Computed values

## delta-MoN [P63mc], -1% biaxial strain in the (0001) plane
PBE results
density of states within about 0.4 eV of the Fermi level: 0.415 states/eV per atom

## L12 MnPt3 [Pm-3m]
r²SCAN+rVV10 results
volume: 15 Å³ per atom
experiment: volume 14.80 Å³/atom (diffraction)

## ordered Ta0.5Nb0.5Co2 [F-43m], under uniaxial strain of +2% in the [001] direction, other dimensions fixed
PBE results
density of states within about 0.2 eV of the Fermi level: 1.547 states/eV per atom
spin polarisation near the Fermi level: -13.79 %
largest spin moment on one atom: 0.298 μB
energy relative to the unstrained cell: 5.311 meV/atom
uniaxial stress, positive in tension: 6.844 GPa

## calcium cadmium antimonide (CaCd2Sb2) [P-3m1], in the CaMn2Sb2 lattice
r2SCAN results
lowest optical phonon at the zone centre (negative if imaginary): 54.97 cm⁻¹

## Ni8CO [P4/mmm], spins alternating (100) planes
PBEsol results
density: 8.176 g/cm³
mean distance to the nearest neighbour: 1.979 Å

## tantalum hafnium platinum telluride (TaHfPt2Te8) [P2/m]
PET-MAD-S 1.6 (machine-learned potential) results
remark: doubtful: it relaxed to a cell whose proportions differ from the given one's by over 8%
energy of formation: -0.5 eV per atom

## tetragonal tungsten trioxide [P4/ncc], under 8 GPa pressure
PBEsol results
volume: 13 Å³ per atom
experiment: WO3 (P4/ncc) at ambient pressure: volume 13.74 Å³/atom (diffraction)

## ordered CdS0.5Se0.5 [Pm], ε_[100] = -0.5%, uniaxial
PBEsol results
longest distance from Cd to its first shell of neighbours: 2.641 Å
mean transverse strain: 0.181 %

## fcc gold
PBEsol results
elastic constant C44: 35.86 GPa
Poisson's ratio (Hill average): 0.434
longitudinal speed of sound in a polycrystal: 3.293 km/s
transverse speed of sound in a polycrystal: 1.123 km/s
elastic Debye temperature: 148.0 K
experiment: C44 42 GPa (fcc, 298 K), Poisson's ratio 0.42 (fcc), longitudinal speed of sound 3.24 km/s (polycrystal, 295 K), transverse speed of sound 1.2 km/s (polycrystal, 295 K), Debye temperature 175 K (Bloch-Grüneisen fit to resistivity)

## ordered W0.5Mo0.5Te2 [P-3m1], biaxial ε_∥ = +0.75%, (0001) plane
GLLB-SC results
calculated smallest direct gap: 1.148 eV

## cubic strontium titanate [Pm-3m], ε_[001] = -1%, uniaxial
optB88-vdW results
volume: 12 Å³ per atom
experiment: unstrained SrTiO3 (Pm-3m): volume 11.85 Å³/atom (diffraction)

## cubic BaSnO3 [Pm-3m], -0.75% uniaxial strain along [110]
rigid-ion Morse (force field) results
remark: without LO-TO splitting
top optical phonon: 679 cm⁻¹
experiment: BaSnO3 (cubic perovskite, Pm-3m): highest zone-centre phonon 723 cm⁻¹ (single crystal, LO3 mode, flux-grown, far-IR spectroscopy)

## mercury zinc tin phosphide (HgZn2Sn3P6) [P-4m2], biaxial ε_∥ = -2%, (110) plane
PW91 results
energy relative to the unstrained cell: 5.837 meV/atom
mean in-plane stress, positive in tension: -1.959 GPa

## Zn7SSe6 [Imm2], +2.4% uniaxial strain along [100]
PET-OMAD-S (machine-learned potential) results
energy relative to the unstrained cell: 3.033 meV/atom
uniaxial stress, positive in tension: 1.840 GPa

## scandium copper zirconium oxide (ScCuZr2O6) [I-42m]
optB88-vdW results
remark: doubtful: it includes the strain energy of another functional's geometry
energy of formation: -3.0 eV per atom

## Au3Ag5Sn8 intermetallic [Pm]
r²SCAN+SOC results
density of states within about 0.4 eV of the Fermi level: 0.326 states/eV per atom

## ordered In0.375Al0.625Sb [P3m1]
PET-MAD-S 1.6 (machine-learned potential) results
bulk modulus: 48 GPa

## platinum zirconium tin selenide (PtZrSnSe6), free-standing 2D crystal, in the HfZrSnSe6 lattice
HSEsol results
ionization potential: 6.4 eV

## hafnium molybdenum nitride (Hf2MoN3) [P-3m1], biaxial ε_∥ = +1.2%, (0001) plane
PBE results
volume: 11 Å³ per atom

## Sb2Te2S [R3m]
MACE-MPA-0+D3(BJ) (machine-learned potential) results
volume: 28 Å³ per atom

## NbWCN [Pmma], biaxial ε_∥ = -1.5%, (001) plane
r2SCAN results
remark: doubtful
energy relative to the unstrained cell: 11.28 meV/atom

## hafnium tantalum silicide (HfTaSi2) [Pmmm]
PBEsol results
volume: 16 Å³ per atom

## potassium iron selenide (KFe2Se3) [Cmcm]
PBE results
remark: doubtful
mean distance to the nearest neighbour: 2.554 Å
lattice constant b: 11.82 Å
experiment: a = 9.3, b = 11.41, c = 5.6 Å (5 K, time-of-flight neutron powder diffraction, on the paper's own axes)

## strontium metaniobate [P4/mmm], biaxial ε_∥ = +2.25%, (001) plane
PBE results
remark: doubtful
hole mass (harmonic mean over directions): 1.534 m_e